Formula & Space group & System & Theory & Remark & Result & experiment \\
\hline
cubic perovskite LAO & - & - & GW (G0W0 from PBE) & - & theoretical electronic band gap 4.77 eV & LaAlO3 (rhombohedral perovskite, R-3c): band gap = 5.5 eV (single crystal, 300 K, VUV optical absorption) \\
InAlPBi & P3m1 & - & DFT-PBEsol & doubtful: it includes the strain energy of another functional's geometry & formation energy per atom 0.02 eV atom⁻¹ & - \\
tantalum disulfide & - & two-dimensional (2D) nanosheet & PET-MAD-S 1.6 (machine-learned potential) & doubtful: it includes the strain energy of another functional's geometry & formation energy per atom -1.20 eV atom⁻¹ & - \\
Al3Ga3As2Sb4 & Pm & SL with (m, n) = (1, 1) & PET-OMat-S (machine-learned potential) & - & formation energy per atom -0.20 eV atom⁻¹ & - \\
tin disulfide & - & two-dimensional (2D) nanosheet, two monolayers stacked with a 180° twist, sulfur above tin & DFT-r2SCAN & - & theoretical electronic band gap 1.76 eV & - \\
Co4NiCu3 & P2 & - & MACE-MPA-0 (machine-learned potential) & - & bulk modulus B 177 GPa & - \\
Ga2AsP & P-4m2 & - & PBE+D3 & - & theoretical electronic band gap 0.86 eV & Ga2AsP (alloy, F-43m): band gap = 2.0 eV (300 K) \\
WTe2 & - & sheet, two layers, parallel, Te over W & DFT (LDA) & doubtful & CBM depth below vacuum 3.24 eV & - \\
PbGeSe2Te & - & two-dimensional (2D) nanosheet & DFT (LDA) & doubtful: it includes the strain energy of another functional's geometry & formation energy per atom -0.01 eV atom⁻¹ & - \\
Sr4As2O & I4/mmm & - & DFT-r2SCAN & - & length of lattice vector a 4.857 Å; lattice parameter c 16.36 Å; theoretical density 4.442 g/cc; average nearest-neighbor distance ⟨dNN⟩ 2.743 Å; average nearest-neighbor distance around Sr (CN = 2) 2.703 Å & a = 4.831 Å \\
BaAgBi & P6_3/mmc & - & optB88-vdW & - & volume per atom 33.4 Å³ per atom & volume = 32.17 Å³/atom (293 K, diffraction) \\
molybdenum ditelluride & - & two-dimensional (2D) nanosheet, bilayer, 180° twist, Te above a hollow site & rev-vdW-DF2 & - & ionization energy 5.11 eV & - \\
indium monotelluride & - & two-dimensional (2D) nanosheet & r2SCAN+rVV10 & - & ionization energy 5.74 eV & - \\
YInCl2 & - & two-dimensional (2D) nanosheet, two monolayers stacked with a 180° twist, chlorine above yttrium & LDA (VWN) & - & electronic density of states near the Fermi level (within about 0.2 eV) 0.991 states/eV per atom & - \\
bismuth(III) sulfide & - & two-dimensional (2D) nanosheet & DFT (LDA) & - & theoretical electronic band gap 0.98 eV & - \\
YIrMg & Imma & - & DFT-PBEsol & - & electronic density of states near the Fermi level (within about 0.4 eV) 0.584 states/eV per atom & - \\
FeSeS & P21212 & 2 + 2 superlattice & PET-OMat-S+D3(BJ) (machine-learned potential) & - & GH 110.2 GPa; aggregate Young's modulus Y (VRH) 265.7 GPa; ν (Hill average) 0.206; aggregate compressional wave velocity VP 6.877 km/s; vt (polycrystal) 4.184 km/s; Debye temperature from elastic wave velocities 562.0 K & - \\
Li2SrNb2O7 & I4/mmm & - & revPBE & - & orientationally averaged effective hole mass (harmonic average) 1.652 m_e & - \\
Sc2ZrAs2SeS & Pmmm & SL with (m, n) = (1, 1) & DFT-PBE & - & volume per atom 22.2 Å³ per atom & - \\
Y2Te2Se & - & sheet, two layers, turned 180°, Te over Y & revPBE+D3(BJ)-ATM & doubtful & ionization energy 5.60 eV & - \\
VAsBr & - & two-dimensional (2D) nanosheet & PBE+D3(BJ) & doubtful & ionization energy 4.07 eV & - \\
ordered PtGe0.5Si0.5 & Pmn2_1 & - & DFT-PBEsol & - & electronic density of states near the Fermi level (within about 0.4 eV) 0.253 states/eV per atom & - \\
ordered Hf0.5Ti0.5O2 & P-4m2 & - & PET-OMAD-S (machine-learned potential) & - & volume per atom 10.3 Å³ per atom & - \\
ordered Zr0.5Ti0.5Si & Pmn2_1 & - & DFT-PBEsol & - & electronic density of states near the Fermi level (within about 0.4 eV) 0.363 states/eV per atom & - \\
SnPbSeTe & P4/mmm & - & SevenNet-l3i5 (machine-learned potential) & - & volume per atom 31.8 Å³ per atom & - \\
TiCoPtAl & Pmmm & - & MACE-MPA-0 (machine-learned potential) & - & formation energy per atom -0.71 eV atom⁻¹ & - \\
ordered In0.5Ga0.5S & - & two-dimensional (2D) nanosheet & r2SCAN+D3(BJ) & doubtful: it includes the strain energy of another functional's geometry & formation energy per atom -0.70 eV atom⁻¹ & - \\
NbCoPtAl & Pmmm & - & LDA (VWN) & doubtful: the average over energy may be far from the value at the Fermi level itself, and can even change the other way & electronic density of states near the Fermi level (within about 0.4 eV) 1.056 states/eV per atom & - \\
hafnium disulfide & - & two-dimensional (2D) nanosheet, two monolayers in the same orientation, sulfur above hafnium & PBE+D3(BJ) & - & CBM depth below vacuum 5.26 eV & - \\
NaAgAu2O2 & Cmme & 1 + 1 superlattice & DFT-PBEsol & - & theoretical electronic band gap 0.96 eV & - \\
CoNi3Al4Si4 & Cm & SL with (m, n) = (2, 2) & DFT-r2SCAN & - & theoretical electronic band gap 0.00 eV & - \\
NiSO & - & sheet, two layers, turned 180°, O over Ni & DFT (LDA) & doubtful & vacuum work function 5.49 eV & - \\